First-principles data

At the r2SCAN meta-GGA level, VMnFe4Si2 (P4/mmm) shows a compression modulus of 179 GPa. According to r2SCAN meta-GGA, the (110) ZrCuSiAs surface (P4/nmm) has a surface energy of 1.54 J m-2. At the EOM-CCSD level, KNaCl2 (R-3m) shows an EOM-CCSD average energy of the F-centre absorption band of 2.94 eV, a F-centre transition energy (lowest band component, EOM-CCSD) of 2.94 eV and a F-centre absorption band splitting by equation-of-motion CCSD of 0.00 eV. At the HSE06 hybrid DFT level, YBiO3 (R3c) shows a calculated E_g (direct) of 4.70 eV, a bandgap calculated with spin–orbit coupling (SOC) of 4.15 eV, a ρ_calc of 7.03 g/cm3 and an energy above the convex hull of competing phases of 64 meV/atom. In the lab, YBiO3 (defective fluorite-type cubic, Fm-3m) shows a smallest direct gap of 3.6 eV (film, spectroscopic ellipsometry and optical transmission). At the r2SCAN meta-GGA level, Fe4Ni15Sn (P4/mmm) (remark: the magnetic order is undecided) shows a net magnetization of 1.11 μB per atom. According to r2SCAN meta-GGA, the (001) Ta8Nb3W2 surface (P-1) has a surface energy of 2.74 J m-2. At the r2SCANh level, YAl7Te16O44 (P1) shows a bandgap calculated with spin–orbit coupling (SOC) of 4.06 eV, a ρ_calc of 5.00 g/cm3 and an energy above the convex hull of competing phases of 24 meV/atom. At the HSE06 hybrid DFT level, Sr3Ga2O6 (P21/c) (carriers: electrons) shows a HSE06 minimum same-k energy spacing from the lowest conduction band to the next near the conduction band minimum (up to 5 eV) of 1.06 eV. According to r2SCAN+rVV10, Cu2SnBr6 (P21/c) has a cell volume per atom of 27.2 Å³ per atom. At the the study of doping limits (r2SCAN, against HSE06's band edges) level, Ba3Ti2O7 (Fmm2) shows an n-type doping limit below the conduction band minimum of -0.76 eV and a p-type pinning energy relative to the VBM of 1.20 eV. At the the study of a defect (r2SCAN, against HSE06's band edges) level, interstitial Br in skutterudite CoAs3 (Im-3) shows a defect formation energy for a midgap Fermi level, minimized over the allowed atomic chemical potentials of 0.87 eV and a formation energy of the interstitial with the Fermi level at midgap, referenced to the pure element of -0.21 eV. At the r2SCAN+U level, spinel MnRh2O4 shows a compression modulus of 189 GPa.